Computed values

We ran rev-vdW-DF2 on B2O3 (No. 167) (+3% biaxial strain in the (0001) plane, other dimensions held) and found that its effective mass of electrons is 0.62 m0.
We ran AM05 on cubic SrTiO3 (Pm-3m) and found that its effective mass of electrons is 0.54 m0. As measured, it has an electron mass of 1.5 mₑ (a cyclotron mass, at a low temperature, by quantum oscillations, on electron-doped single crystals).
When Ir2Nb (No. 181) (at 4.5 GPa) is calculated with PBE, the atomic volume is 16 Å^3/atom.
When MoZrN2 (No. 187) (+2% biaxial strain in the (0001) plane) is calculated with SevenNet-l3i5 (machine-learned potential), the strain-induced change in total energy is 12.59 meV atom⁻¹ and the mean in-plane stress (negative in compression) is 8.352 GPa.
We ran GFN1-xTB (tight binding) on zinc blende AlP (No. 216) (+1.6% biaxial strain in the (001) plane, other dimensions held) (remark: without LO-TO splitting) and found that its highest-frequency Γ mode without LO–TO splitting is 349 cm⁻¹. As measured, unstrained AlP (zincblende, F-43m) has a zone-centre TO phonon of 54.5 meV.
When Sn2SeTe (P4/mmm) is calculated with PBEsol, the crystal density is 6.393 g/cm3, the average nearest-neighbor distance is 3.066 angstrom, the unit cell dimension a is 4.336 angstrom, the unit-cell parameter c is 6.134 angstrom and the mean distance between the tin site and the 6 closest atoms is 3.066 angstrom.
We ran HSE06@PBE on ordered SnS1.5Se0.5 (No. 46) (-0.5% biaxial strain in the (001) plane) and found that its theoretical min. direct gap is 1.497 eV.
When ordered Mg0.2Cd0.6Zn0.2Te (No. 8) (+2% biaxial strain in the (001) plane) is calculated with r2SCAN, the unit cell dimension a is 15.41 angstrom, the length of lattice vector b is 4.644 angstrom, the unit-cell parameter c is 11.13 angstrom, the crystal density is 5.188 g/cm3, the average nearest-neighbor distance is 2.766 angstrom and the shortest Mg–X distance (X in the first shell) is 2.799 angstrom.
We ran PBEsol on Al3P2As (P3m1) (+2.25% biaxial strain in the (10-10) plane) and found that its strain-induced change in total energy is 10.26 meV atom⁻¹ and its mean in-plane stress (negative in compression) is 3.413 GPa.
When Sn2Ba3 (No. 96) (+0.5% uniaxial strain along [001]) is calculated with r2SCAN (remark: doubtful: the k-points may have missed a band edge, or a crossing of bands), the theoretical E_g is 0.7 eV.
When rock-salt NbC (Fm-3m) is calculated with SCAN, the density of states within about 0.2 eV of the Fermi energy is 0.351 states/eV per atom and the Fermi velocity averaged over the Fermi surface is 8.527 10⁵ m/s.
When ordered Ge1.5Si1.5N4 (No. 6) is calculated with PBE, the shortest Ge–X distance (X in the first shell) is 1.833 angstrom and the longest center-to-vertex distance in the Ge coordination polyhedron is 1.879 angstrom.
We ran rVV10 on ScBN2 (No. 187) (on the lattice of AlBN2) and found that its average nearest-neighbor distance is 1.667 angstrom and its mean distance between the scandium site and the 3 closest atoms is 1.667 angstrom.
When AlIn5N6 (No. 8) (at 7.5 GPa) is calculated with PBEsol, the unit cell dimension a is 12.55 angstrom, the length of lattice vector b is 3.399 angstrom, the unit-cell parameter c is 8.091 angstrom, the crystal density is 6.820 g/cm3, the average nearest-neighbor distance is 2.033 angstrom and the shortest N–X distance (X in the first shell) is 1.870 angstrom.
We ran PBE on ordered Si0.25Ge0.75 (No. 156) and found that its atomic volume is 23 Å^3/atom.
We ran PBEsol on PbFe2BaO6 (No. 123) (-2.4% biaxial strain in the (001) plane) and found that its atomic volume is 11 Å^3/atom.
We ran PBE+SOC on Na2H2NCl (Pm) (remark: doubtful: it includes the strain energy of another functional's geometry) and found that its formation enthalpy is -0.6 eV per atom.
We ran revTPSS on BiAlO3 (R3m) (+1.2% biaxial strain in the (0001) plane) and found that its atomic volume is 11 Å^3/atom.
When SnO2 (P6222) is calculated with SevenNet-0+D3(BJ) (machine-learned potential), the atomic volume is 23 Å^3/atom. Experiment gives SnO2 (P42/mnm) a volume of 11.97 Å³/atom (diffraction).
When ordered PbS0.4Se0.4Te0.2 (No. 107) is calculated with PBEsol, the crystal density is 8.065 g/cm3, the average nearest-neighbor distance is 2.921 angstrom, the unit cell dimension a is 4.314 angstrom, the unit-cell parameter c is 30.67 angstrom and the d_avg (Pb site to first-shell neighbours) is 3.047 angstrom.
We ran PET-OMat-S (machine-learned potential) on 2H-GaSb and found that its atomic volume is 30 Å^3/atom.
When In2AlScO6 (No. 146) is calculated with r2SCAN, the atomic volume is 11 Å^3/atom.
We ran LDA on ordered In0.625Ga0.375Se (No. 156) and found that its theoretical min. direct gap is 0.194 eV.
We ran r2SCAN on ordered NaTa0.5Nb0.5O3 (No. 146) (+1.5% biaxial strain in the (0001) plane) and found that its strain-induced change in total energy is 4.525 meV atom⁻¹ and its mean in-plane stress (negative in compression) is 3.876 GPa.